Calculations on DyAu2Ga in P21/c with DFT (PBE) (remark: 4f moments left out) yield a net magnetization of 0.00 μB/atom. Calculations on MnLaN$_2$ in Pmmn, #59 with DFT (r2SCAN) yield a theoretical density of 6.86 g/cm3, a decomposition energy (negative if stable) of -43 meV per atom and a cohesion energy of 5.33 eV per atom. With DFT (r2SCAN), we obtain for UIr2BeSi in P4/nmm a net magnetization of 0.00 μB/atom. With DFT (r2SCAN), we obtain for Mn$_2$LaAs$_2$ in I4/mmm, #139 a formation energy from the elements of -0.94 eV per atom. With HSEsol, we obtain for Nd$_2$Te$_3$ in Pnma, #62 a cell volume per atom of 31.6 Å³/atom. Experiment gives Nd2Te3 (Pnma) a volume of 31.72 Å³/atom (153 K, diffraction). With r2SCAN+U, we obtain for LaFeO3 in I4/mcm a theoretical density of 6.66 g/cm3 and a decomposition energy (negative if stable) of 13 meV per atom. In the lab, LaFeO3 (orthorhombic perovskite, Pbnm, Pnma) shows a density of 6.705 g/cm³ (powder, XRD Rietveld refinement). With r2SCAN+rVV10, we obtain for LaScOSe2 in Pnma a cell volume per atom of 20.9 Å³/atom. Calculations on Pd$_2$MgEu$_2$ in Immm, #71 with DFT (PBE) yield a cell volume per atom of 24.3 Å³/atom. Calculations on LiV4O8 in I-4m2 with r2SCAN+U (remark: the magnetic order is undecided) yield a highest magnetic moment on any atom of 1.20 μB, a magnetisation μ$_{0M}$ of 0.00 T and a FM stabilisation energy against the most favourable competing order of -1 meV per magnetic atom. With hybrid DFT (HSE06), we obtain for Bi$_2$CaSrCs$_2$ in P2$_1$/m, #11 a computed minimum direct band gap of 1.61 eV. Calculations on Ni$_2$La$_2$Cl in P$\bar{6}$m2, #187 with r2SCAN+rVV10 yield a net magnetization of 0.00 μB/atom. Calculations on Be$_3$Ni$_2$Zr in P6/mmm, #191 with DFT (r2SCAN) yield a shear modulus of 87 GPa and an elastic modulus (E) of 223 GPa. With r2SCAN+rVV10, we obtain for InTl$_3$Br$_6$ in P2$_1$/c, #14 a formation energy from the elements of -0.97 eV per atom. Calculations on MoVO$_3$F in Amm2, #38 with hybrid DFT (HSE06) yield a bandgap calculated with the HSE06 hybrid functional of 0.25 eV. With DFT (PBE), we obtain for Ti3NiB2 in Pmmm a net magnetization of 0.00 μB/atom. Calculations on ZrMgLi$_2$O$_4$ in I$\bar{4}$m2, #119 with DFT (r2SCAN) yield a high-frequency dielectric constant ε$_∞$ (r2SCAN) of 3.72. Calculations on Eu2CuBe3Ge4 in P-4m2 with DFT (r2SCAN) yield a highest magnetic moment on any atom of 6.71 μB, a magnetisation μ$_{0M}$ of 0.00 T, a magnitude of the spin polarization at the Fermi level of 0.0 % and a FM stabilisation energy against the most favourable competing order of -1 meV per magnetic atom. Calculations on Be$_4$MgS$_5$ in I$\bar{4}$, #82 (compare: mixture) with PBEsol against the same mixture yield an energy above the competing phase assemblage at the GGA-PBEsol level of 54 meV per atom. With r2SCAN+rVV10, we obtain for Bi$_3$Sm in P6$_3$/mmc, #194 (remark: 4f moments left out) a net magnetization of 0.00 μB/atom. With r2SCAN+D4, we obtain for LiPO$_3$ in Pbcm, #57 a cell volume per atom of 11.0 Å³/atom. In the lab, LiPO3 (P21/c) shows a volume of 11.91 Å³/atom (diffraction). Calculations on YRhTe in F-43m with DFT (PBE) yield a theoretical density of 7.61 g/cm3, a decomposition energy (negative if stable) of -55 meV per atom and a cohesion energy of 5.22 eV per atom. With DFT (r2SCAN), we obtain for ordered Hf$_{0.5}$Ti$_{0.5}$Fe$_2$ in F$\bar{4}$3m, #216 a cell volume per atom of 13.9 Å³/atom. Calculations on ilmenite TiFeO$_3$ in R$\bar{3}$, #148 with DFT (r2SCAN) yield a highest magnetic moment on any atom of 3.51 μB, a magnetisation μ$_{0M}$ of 0.91 T and a FM stabilisation energy against the most favourable competing order of 24 meV per magnetic atom. Measurements on TiFeO3 (R-3) find an ordered moment of 4 μB (ilmenite, for Fe). Calculations on NiS$_2$ in Pbca, #61 with DFT (PBE) yield a net magnetization of 0.00 μB/atom.